DFT results

Crystal & Symmetry & Case & Functional & Volume [Å³ per atom] & lab value \\
\hline
Mn$_2$Fe$_2$Co & R3m & - & DFT (r2SCAN) & 13 & - \\
Nb2Se5 & Pm & - & r2SCAN+rVV10 & 22 & - \\
LaCu$_3$O$_6$ & C2/c & - & DFT (r2SCAN) & 12 & - \\
Y$_2$PtZrO$_6$ & Cm & - & DFT (r2SCAN) & 14 & - \\
MgCdSi & P4/nmm & - & DFT (r2SCAN) & 21 & - \\
Ti$_2$TaC & P2$_1$/m & spin-paired calculation & DFT (r2SCAN) & 15 & - \\
NiTiSiO5 & C2/m & - & r2SCAN+U & 11 & - \\
CuO2 & C2/c & - & r2SCAN+U & 10 & CuO2 (Fmmm): volume = 18.93 Å³/atom (diffraction) \\
Ni$_2$Al$_6$O$_{11}$ & P1 & - & r2SCAN+U & 9 & - \\
ScGa$_2$CrSe$_6$ & Cm & - & r2SCAN+rVV10 & 24 & - \\
BaCr$_2$TiO$_6$ & Cmcm & - & r2SCAN+U & 14 & - \\
CaIr2O5 & C2/m & - & DFT (r2SCAN) & 11 & - \\
PdCu2Bi & P3 & - & r2SCAN+rVV10 & 17 & - \\
RbCuO & Cmcm & spin-paired calculation & r2SCAN+U & 24 & RbCuO (I4/m): volume = 22.12 Å³/atom (diffraction) \\
SnGeO & Ama2 & - & r2SCAN+rVV10 & 19 & - \\
alpha-Y$_2$TiO$_5$ & - & - & r2SCAN+rVV10 & 13 & - \\